DFT results

| Formula | Symmetry | Case | Theory | Result | experimental value |
|---|---|---|---|---|---|
| Ba2Sr2AsSbCl2 | P2/m | - | MACE-MPA-0 (machine-learned potential) | wavenumber of the lowest-lying optical phonon at the Brillouin zone centre (negative if imaginary) -36.52 cm-1 | - |
| Pb7Sn3 | C2/m | - | HSE06 | volume 30 Å3/atom | - |
| rhombohedral BaTiO3 | - | ε_[11-20] = +0.5%, uniaxial | vdW-DF3-opt2 | calculated E_g 2.3 eV | unstrained BaTiO3 (P4mm): band gap 3.2 eV |
| β-Ti3Au | - | - | HSE06 | density of states within about 0.2 eV of the Fermi energy 0.595 states/eV per atom | - |